L21 Ni2ZrSn by HSEsol => volume 14.9 Å³ per atom [experiment: volume = 15.38 Å³/atom (diffraction)]
elpasolite cesium silver antimony chloride by PBE0 => volume 31.4 Å³ per atom [experiment: volume = 30.32 Å³/atom (213 K, diffraction)]